We ran PBE on TaSiC$_{2}$ (space group P3m1, #156) (ordering with P3m1 symmetry, 12% of pairs unlike) and found that its ρ is 7.808 g cm⁻³, its average nearest-neighbor distance ⟨d$_{NN}$⟩ is 1.973 angstrom, its a-axis lattice constant is 3.231 angstrom and its c is 21.93 angstrom.

When MoCl (space group R$\bar{3}$m, #166) is calculated with PBE+D3(BJ), the ρ is 6.413 g cm⁻³, the average nearest-neighbor distance ⟨d$_{NN}$⟩ is 2.459 angstrom, the a-axis lattice constant is 2.975 angstrom, the c is 26.63 angstrom and the mean bond length between the Mo site and its 3 nearest neighbours is 2.459 angstrom.

When Sc2GaAl2N5 (space group C2/m) is calculated with PBE, the ρ is 4.720 g cm⁻³, the average nearest-neighbor distance ⟨d$_{NN}$⟩ is 2.077 angstrom, the a-axis lattice constant is 10.15 angstrom, the b lattice parameter is 3.059 angstrom, the c is 7.429 angstrom and the conventional unit cell angle β is 120.0 °.

When CuPt (space group P-6m2) is calculated with PBEsol, the ρ is 15.96 g cm⁻³, the average nearest-neighbor distance ⟨d$_{NN}$⟩ is 2.644 angstrom, the a-axis lattice constant is 2.696 angstrom, the c is 4.273 angstrom and the mean bond length between the Cu site and its 12 nearest neighbours is 2.670 angstrom. Experimentally, CuPt (hongshiite, R-3m) has a density of 15.63 g/cm³.

We ran PBEsol on GaAlNAs (space group P3m1) and found that its ρ is 4.653 g cm⁻³, its average nearest-neighbor distance ⟨d$_{NN}$⟩ is 2.100 angstrom, its a-axis lattice constant is 3.579 angstrom, its c is 11.94 angstrom and its mean bond length between the As site and its 4 nearest neighbours is 2.369 angstrom.

We ran PBE+D3(BJ) on β-In2Se3 (space group R-3m) and found that its ρ is 6.220 g cm⁻³, its average nearest-neighbor distance ⟨d$_{NN}$⟩ is 2.721 angstrom, its a-axis lattice constant is 3.978 angstrom, its c is 27.26 angstrom and its mean bond length between the In site and its 6 nearest neighbours is 2.806 angstrom. In experiments on it, a = 4.025, c = 28.762 Å (α (rhombohedral, R)). In experiments on In2Se3 (orthorhombic), the density is 5.67 g/cm³.

When MgCu2S2 (space group P-4m2) is calculated with PBE, the ρ is 4.042 g cm⁻³, the average nearest-neighbor distance ⟨d$_{NN}$⟩ is 2.435 angstrom, the a-axis lattice constant is 4.136 angstrom, the c is 5.175 angstrom and the mean bond length between the S site and its 6 nearest neighbours is 2.448 angstrom.

We ran rev-vdW-DF2 on BP (space group P$\bar{6}$m2, #187) and found that its ρ is 2.175 g cm⁻³, its average nearest-neighbor distance ⟨d$_{NN}$⟩ is 1.853 angstrom, its a-axis lattice constant is 3.210 angstrom, its c is 7.152 angstrom and its mean bond length between the P site and its 3 nearest neighbours is 1.853 angstrom. When BP (sphalerite, F-43m) is measured, the density is 2.97 g/cm³ (theoretical (X-ray) density).

When Bi$_{2}$S$_{3}$ (space group R$\bar{3}$m, #166) is calculated with PBE+D3(BJ), the ρ is 6.705 g cm⁻³, the average nearest-neighbor distance ⟨d$_{NN}$⟩ is 2.778 angstrom, the a-axis lattice constant is 4.013 angstrom, the c is 27.39 angstrom and the mean distance between the S site and its first-shell neighbors is 2.848 angstrom. As measured, Bi2S3 (bismuthinite, Pnma) has a density of 6.78 g/cm³ (natural mineral).

When MgSnN$_{2}$ (space group R3m, #160) is calculated with LDA, the ρ is 5.176 g cm⁻³, the average nearest-neighbor distance ⟨d$_{NN}$⟩ is 2.031 angstrom, the a-axis lattice constant is 3.378 angstrom, the c is 16.66 angstrom and the mean bond length between the Mg site and its 4 nearest neighbours is 2.065 angstrom.

When AuBe5-type ZrNi$_{5}$ is calculated with PBEsol, the ρ is 8.856 g cm⁻³, the average nearest-neighbor distance ⟨d$_{NN}$⟩ is 2.458 angstrom, the a-axis lattice constant is 6.608 angstrom and the mean distance between the Ni site and its first-shell neighbors is 2.509 angstrom. When it is measured, a = 6.71 Å (powder X-ray diffraction).

When ordered ZrS$_{0.5}$Se$_{1.5}$ (space group P$\bar{3}$m1, #164) (ordering with P$\bar{3}$m1 symmetry, 25% of pairs unlike) is calculated with PBE+D3(BJ), the ρ is 5.265 g cm⁻³, the average nearest-neighbor distance ⟨d$_{NN}$⟩ is 2.642 angstrom, the a-axis lattice constant is 3.714 angstrom and the c is 23.84 angstrom.

When Hf$_{2}$RuNi (space group Immm, #71) is calculated with PBE, the ρ is 12.91 g cm⁻³, the average nearest-neighbor distance ⟨d$_{NN}$⟩ is 2.762 angstrom, the a-axis lattice constant is 6.383 angstrom, the b lattice parameter is 6.423 angstrom and the c is 12.97 angstrom.

We ran PBE on Cs$_{2}$Cd$_{3}$P$_{2}$Se (space group P6/mmm, #191) and found that its ρ is 2.783 g cm⁻³, its average nearest-neighbor distance ⟨d$_{NN}$⟩ is 3.025 angstrom, its a-axis lattice constant is 8.228 angstrom, its c is 7.572 angstrom and its mean bond length between the P site and its 3 nearest neighbours is 2.375 angstrom.

When Hf$_{2}$ZrGeO$_{8}$ (space group Amm2, #38) is calculated with PBEsol, the ρ is 8.331 g cm⁻³, the average nearest-neighbor distance ⟨d$_{NN}$⟩ is 1.967 angstrom, the a-axis lattice constant is 3.574 angstrom, the b lattice parameter is 6.884 angstrom, the c is 10.51 angstrom and the mean bond length between the Ge site and its 4 nearest neighbours is 1.911 angstrom.

We ran PBEsol on YPtBi (space group P4$_{2}$/mmc, #131) and found that its ρ is 10.74 g cm⁻³, its average nearest-neighbor distance ⟨d$_{NN}$⟩ is 2.919 angstrom, its a-axis lattice constant is 4.621 angstrom, its c is 7.136 angstrom and its mean bond length between the Y site and its 10 nearest neighbours is 3.188 angstrom.